Computed values

HSE06 hybrid DFT gives Li2SrSnTe4 (I-42m) a calculated band gap of 1.1 eV. r2SCAN+rVV10 predicts that NiPt(CN)6 (Fm-3m) has a calculated band gap of 3.7 eV. HSE06 hybrid DFT predicts that SrGe3Br6 (Cc) has a calculated band gap of 0.4 eV. HSE06 hybrid DFT gives rhombohedral BiFeO3 (R3c) a calculated band gap of 3.4 eV. DFT (PBE) gives ZrB6 (Pm-3m) a calculated band gap of 0.0 eV. r2SCAN meta-GGA gives Ba2Pd2Sn (Fdd2) a calculated band gap of 0.0 eV. HSE06 hybrid DFT gives CaZrGeO5 (P-1) a calculated band gap of 5.7 eV. DFT (PBEsol) gives AgBiTe2 (Pnma) a calculated band gap of 0.6 eV. In the lab, AgBiTe2 (rocksalt (B1), Fm-3m) shows a band gap of 0.3 eV. GW (G₀W₀@r2SCAN) predicts that LuHfTaO6 (C2/c) (start: r²SCAN) has a calculated band gap of 6.2 eV. r2SCAN+D4 predicts that P3BrCl14 (I4/m) has a calculated band gap of 2.1 eV. HSE06 hybrid DFT predicts that CsRbLu2O4 (P-6m2) has a calculated band gap of 4.3 eV. r2SCAN meta-GGA predicts that V3N (I-42m) has a calculated band gap of 0.0 eV. Experiment gives V3N (phase not stated) a band gap of 0 eV (metallic, no gap). HSEsol gives TlLaSe2 (P63/mmc) a calculated band gap of 2.1 eV. HSE06 hybrid DFT predicts that Cu3PaS4 (P-43m) has a calculated band gap of 1.6 eV. HSEsol predicts that Li2Se (P4/nmm) has a calculated band gap of 3.7 eV. r2SCAN meta-GGA predicts that Li2CeF6 (P-31m) has a calculated band gap of 3.2 eV. HSE06 hybrid DFT predicts that SnVF8 (Imm2) has a calculated band gap of 3.6 eV. DD-RSH-CAM with spin-orbit coupling predicts that RbBa2Br5 (P21/c) has a calculated band gap of 7.1 eV. r2SCAN meta-GGA predicts that Na2Mn(SO4)F2 (C2/c) has a calculated band gap of 3.5 eV. HSE06 hybrid DFT gives NaSrSb (F-43m) a calculated band gap of 2.2 eV. HSE06 hybrid DFT predicts that K2ThI6 (P-31m) has a calculated band gap of 4.3 eV. r2SCAN+D4 gives OH2I2 (P21) (treated as non-magnetic) a calculated band gap of 1.7 eV. HSE06 hybrid DFT gives CuScS2 (P-3m1) a calculated band gap of 1.2 eV. Experimentally, CuScS2 (P3m1) has a band gap of 2.05 eV (powder, diffuse reflection spectroscopy). HSE06 hybrid DFT gives IrSiP (Pmn21) a calculated band gap of 0.5 eV. r2SCAN meta-GGA predicts that Sm2MoSiO8 (I-4m2) (remark: 4f levels left out) has a calculated band gap of 2.1 eV. r2SCAN+rVV10 predicts that KNaS (P-43m) has a calculated band gap of 2.8 eV. HSE06 hybrid DFT gives HfZrBr4 (Pmn21) a calculated band gap of 1.1 eV. HSE06 hybrid DFT gives Ba4(Se2)(HF2)2F4 (P-1) a calculated band gap of 3.0 eV. HSE06 hybrid DFT predicts that CuBe2GaTe4 (I-42m) has a calculated band gap of 1.6 eV. HSE06 hybrid DFT predicts that Li2MgCl4 (I-42m) has a calculated band gap of 7.0 eV. HSE06 hybrid DFT gives NaSnP (P63mc) a calculated band gap of 1.1 eV. As measured, it has a band gap of 0.95 eV (powder, diffuse reflectance). r2SCANh gives Ba2ThTiO6 (Fm-3m) a calculated band gap of 4.2 eV.